Simulation summary

PBEsol predicts that tetragonal CuIn2BiSe2 (I-4m2, #119) has a volume of 28.3 Å³/atom. HSEsol predicts that tetragonal Pt2Ni3 (I4/mmm, #139) has a density of states within about 0.2 eV of the Fermi level of 0.431 states/eV per atom, a spin polarisation near the Fermi level of -46.19 % and a largest spin moment on one atom of 1.245 μB. PET-MAD-S 1.6 (machine-learned potential) gives In3Ga3P5As (P3m1) (+2% uniaxial strain along [1-100], other dimensions held) an energy relative to the unstrained cell of 3.502 meV/atom and a uniaxial stress, positive in tension of 2.369 GPa. r2SCAN predicts that trigonal In2Al6N5As3 (P3m1, #156) has a volume of 15.6 Å³/atom. r2SCAN gives rhombohedral Sn5S2SeTe2 (R-3m, #166) (under 4 GPa) a lattice constant a of 4.213 Å, a lattice constant c of 51.02 Å, a density of 6.299 g/cm³, a mean distance to the nearest neighbour of 2.936 Å, a shortest distance from Te to its first shell of neighbours of 3.084 Å and a longest distance from Te to its first shell of neighbours of 3.084 Å. HSE06 gives tetragonal Li2MoTe4 (I-42m, #121) a theoretical smallest direct gap of 1.167 eV. PET-OMAD-S+D3(BJ) (machine-learned potential) gives C12H12N2Te2 (P-1) a volume of 10.6 Å³/atom. As measured, C12H12N2Te2 (P-1) has a volume of 11.63 Å³/atom (93 K, diffraction). PBEsol predicts that tetragonal Fe4Pt4Ni (I4/mmm, #139) (under 16 GPa) has a lattice constant a of 7.904 Å, a lattice constant c of 3.559 Å, a density of 15.87 g/cm³, a mean distance to the nearest neighbour of 2.547 Å, a shortest distance from Fe to its first shell of neighbours of 2.523 Å and a longest distance from Fe to its first shell of neighbours of 2.688 Å. B3LYP predicts that r-boron nitride (R3m, #160) (under 6 GPa) has a theoretical band gap of 5.58 eV. Experimentally, BN (3-layer polytype, R3m) at ambient pressure has an optical gap of 5.95 eV (8 K, micro-photoluminescence). HSE06 gives tetragonal Zr6In2N (P4/mmm, #123) a theoretical band gap of 0.00 eV. WC gives orthorhombic NbWIrCu (Pmm2, #25) a density of states within about 0.2 eV of the Fermi level of 0.626 states/eV per atom and a mean Fermi velocity of 4.198 10⁵ m/s. HSE06 gives trigonal Ba3Mg2Cu2As4 (P-3m1, #164) (under uniaxial strain of +2% in the [11-20] direction, other dimensions fixed) a mean distance to the nearest neighbour of 2.819 Å, a shortest distance from Mg to its first shell of neighbours of 2.688 Å and a longest distance from Mg to its first shell of neighbours of 2.712 Å. HSE06+BSE gives rhombohedral MgAlInSnO6 (R3, #146) a refractive index at 589 nm with excitons of 1.974. PBE0-1/3 gives Pb2MgZn3S6 (Pm) (on the lattice of Cd2MgZn3S6) a theoretical smallest direct gap of 3.208 eV. HSE06 predicts that Ca4PbBi2O2 (Pmm2) has a theoretical band gap of 0.97 eV. PET-OMat-S (machine-learned potential) predicts that trigonal Ag3Ir2Co5 (P3m1, #156) has a bulk modulus of 168 GPa. rev-vdW-DF2 gives trigonal Ga8Te3Se5 (P3m1, #156) (biaxial ε∥ = +1.5%, (0001) plane) an energy relative to the unstrained cell of 3.251 meV/atom and a mean in-plane stress, positive in tension of 1.291 GPa. HSE06 predicts that Nb3RhCo4Ir4 (P2/m) (remark: doubtful: it includes the strain energy of another functional's geometry) has a formation energy of -0.28 eV/atom. r2SCAN gives ZrW2NbC4 (C2/m) (+2.4% biaxial strain in the (001) plane, other dimensions held) a mean distance to the nearest neighbour of 2.202 Å, a shortest distance from Nb to its first shell of neighbours of 2.267 Å and a longest distance from Nb to its first shell of neighbours of 2.304 Å. rev-vdW-DF2 gives rhombohedral GeAs2Te4 (R-3m, #166) (remark: doubtful: the gap is so narrow that the bands may be crossed or inverted) a theoretical band gap of 0.14 eV. PBEsol+SOC predicts that orthorhombic Zr3NbTi2Ge4 (Amm2, #38) (biaxial ε∥ = -0.8%, (100) plane) has a theoretical band gap of 0.00 eV. r2SCAN gives tetragonal TiNi6As (P4/mmm, #123) a volume of 11.3 Å³/atom. PBEsol gives trigonal Y2Pd6In (P-3m1, #164) a density of 9.378 g/cm³, a mean distance to the nearest neighbour of 2.663 Å, a lattice constant a of 5.654 Å, a lattice constant c of 5.956 Å and a mean distance from the Y site to its 15 nearest neighbours of 3.209 Å. OFR2 predicts that tetragonal Sc2OsPd (P4/mmm, #123) (remark: doubtful) has a mean Fermi velocity of 5.054 10⁵ m/s. rVV10 gives C6H2F4O2 (P21/c) (+3% biaxial strain in the (010) plane) an energy relative to the unstrained cell of 2.127 meV/atom and a mean in-plane stress, positive in tension of 1.054 GPa. r2SCAN predicts that rhombohedral PbIn2SnO6 (R-3, #148) (under 3 GPa) has a theoretical band gap of 2.26 eV. WC predicts that orthorhombic TiTa (Pmmn, #59) has a density of states within about 0.2 eV of the Fermi level of 1.415 states/eV per atom. r²SCAN+D3(BJ) gives C10H18Br2N4S2Sn (P-1) (-2.4% uniaxial strain along [010]) (remark: doubtful: the cells may differ in a second way, such as a distortion that only some of them made, so their differences needn't come from the stated change) a theoretical smallest direct gap of 3.781 eV. LDA gives monoclinic C2H6Hg2O6Se2 (C2/c, #15) (under 6 GPa) a mean electron effective mass of 0.44 m_e. r2SCAN predicts that CoAl6Ge2 (P-6) (-1.5% uniaxial strain along [11-20]) has a lattice constant c of 3.785 Å, a density of 4.169 g/cm³, a mean distance to the nearest neighbour of 2.441 Å, a shortest distance from Co to its first shell of neighbours of 2.341 Å, a longest distance from Co to its first shell of neighbours of 2.495 Å and a mean transverse strain of 0.484 %. r2SCAN predicts that Fe2P-type dipalladium silicide (biaxial ε∥ = -1%, (10-10) plane) has a volume of 14.0 Å³/atom. Experiment gives unstrained Pd2Si (P-62m) a volume of 13.94 Å³/atom (diffraction). rev-vdW-DF2 gives monoclinic SrCaP4O8 (Cm, #8) a mean electron effective mass of 0.93 m_e.